Simulation summary

Compound & Symmetry & Case & Theory & Remark & Result & experimental value \\
\hline
ReSeTe & P-6m2 & - & PBE+D3(BJ) & - & average DOS within approximately ±0.2 eV of the Fermi level 0.855 states/eV per atom; spin polarization near E_F 13.34 %; highest spin moment of any atom 0.536 μ_B & - \\
palladium nickel boride (PdNiB2) & #31 & with the lattice vectors of FeNiB2 & AM05 & - & average DOS within approximately ±0.2 eV of the Fermi level 0.331 states/eV per atom & - \\
RhCu & P-6m2 & -1% biaxial strain in the (0001) plane & revPBE & - & average DOS within approximately ±0.2 eV of the Fermi level 1.295 states/eV per atom; mean carrier speed at the Fermi energy 2.843 10⁵ m/s; spin polarization near E_F -10.82 % & - \\
C15 YPt2 & - & - & PBE & - & average DOS within approximately ±0.2 eV of the Fermi level 0.583 states/eV per atom & - \\
B27 TiSi & - & (001) biaxial strain, ε = +1.5% & r2SCAN & - & average DOS within approximately ±0.2 eV of the Fermi level 0.280 states/eV per atom; elastic strain energy 6.181 meV/atom; mean in-plane stress (negative in compression) 4.687 GPa & - \\
ruthenium silicide (Ru3Si2) & #187 & - & LDA (VWN) & - & average DOS within approximately ±0.2 eV of the Fermi level 1.020 states/eV per atom & - \\
Na2BaNCl & #123 & - & PW91+SOC & - & average DOS within approximately ±0.2 eV of the Fermi level 0.269 states/eV per atom & - \\
FeCoPd intermetallic & #44 & - & revTPSS & - & average DOS within approximately ±0.2 eV of the Fermi level 1.018 states/eV per atom; mean carrier speed at the Fermi energy 2.749 10⁵ m/s; spin polarization near E_F -72.60 %; highest spin moment of any atom 2.801 μ_B & - \\
tantalum molybdenum nitride (Ta3Mo3N4) & #99 & -0.5% axial strain in the [110] direction & PBE & - & average DOS within approximately ±0.2 eV of the Fermi level 0.330 states/eV per atom; elastic strain energy 0.518 meV/atom; uniaxial stress σ (positive in tension) -3.032 GPa & - \\
CdI2-type FeBr2 & - & with the lattice vectors of CoBr2 & LDA & - & average DOS within approximately ±0.2 eV of the Fermi level 1.271 states/eV per atom; mean carrier speed at the Fermi energy 0.823 10⁵ m/s; spin polarization near E_F -100 %; highest spin moment of any atom 3.328 μ_B & unstrained FeBr2 (CdI2-type, P-3m1): ordered moment 4.4 μB (for Fe) \\
In2GaSbAs4 & #82 & - & rev-vdW-DF2 & - & average DOS within approximately ±0.2 eV of the Fermi level 0.271 states/eV per atom & - \\
zirconium indium sulfide (Zr2InS3) & #164 & - & PBE & - & average DOS within approximately ±0.2 eV of the Fermi level 0.493 states/eV per atom & - \\
indium gallium aluminum selenide (In2GaAlSe6) & #146 & - & RPBE & doubtful & average DOS within approximately ±0.2 eV of the Fermi level 0.016 states/eV per atom & - \\
MoSiC2 & #156 & (10-10) biaxial strain, ε = +3% & WC & doubtful: the average over energy may be far from the value at the Fermi level itself, and can even change the other way & average DOS within approximately ±0.2 eV of the Fermi level 0.316 states/eV per atom & - \\
MnFe2 intermetallic & #164 & - & PBE & - & average DOS within approximately ±0.2 eV of the Fermi level 1.568 states/eV per atom; mean carrier speed at the Fermi energy 3.054 10⁵ m/s & - \\
NaLiBa6N2 & P-6m2 & - & PW91 & - & average DOS within approximately ±0.2 eV of the Fermi level 0.755 states/eV per atom & - \\
lanthanum titanium oxide (LaTiO3) & #156 & - & PBEsol & - & average DOS within approximately ±0.2 eV of the Fermi level 0.512 states/eV per atom; spin polarization near E_F 91.16 %; highest spin moment of any atom 0.822 μ_B & LaTiO3 (orthorhombic, Pnma): ordered moment 0.46 μB (for Ti) \\
Ni3Pt intermetallic & #221 & with the lattice vectors of Ni3Fe & r2SCAN & - & average DOS within approximately ±0.2 eV of the Fermi level 1.154 states/eV per atom; spin polarization near E_F -73.18 %; highest spin moment of any atom 0.793 μ_B & - \\
Ti2MoPt intermetallic & #225 & - & PBE & - & average DOS within approximately ±0.2 eV of the Fermi level 0.380 states/eV per atom; mean carrier speed at the Fermi energy 3.439 10⁵ m/s; Voigt–Reuss–Hill shear modulus 88.93 GPa; aggregate Young's modulus Y (VRH) 231.4 GPa; c11 345.5 GPa; c12 118.2 GPa & - \\
Li3Ge & Fm-3m & - & r2SCAN & - & average DOS within approximately ±0.2 eV of the Fermi level 0.325 states/eV per atom; mean carrier speed at the Fermi energy 7.694 10⁵ m/s; Voigt–Reuss–Hill shear modulus 25.02 GPa; aggregate Young's modulus Y (VRH) 60.61 GPa; c11 48.15 GPa; c12 28.42 GPa & - \\
GaAlNSb & P3m1 & - & PBEsol & - & average DOS within approximately ±0.2 eV of the Fermi level 0.241 states/eV per atom & - \\
tungsten zirconium sulfide (WZrS4) & #187 & - & GFN1-xTB (tight binding) & doubtful: it relaxed to a cell whose proportions differ from the given one's by over 8% & average DOS within approximately ±0.2 eV of the Fermi level 0.187 states/eV per atom & - \\
CuAl4 intermetallic & #68 & - & PBEsol & - & average DOS within approximately ±0.2 eV of the Fermi level 0.347 states/eV per atom & - \\
platinum silicide (PtSi) & #221 & - & AM05 & - & average DOS within approximately ±0.2 eV of the Fermi level 0.325 states/eV per atom; mean carrier speed at the Fermi energy 9.771 10⁵ m/s & - \\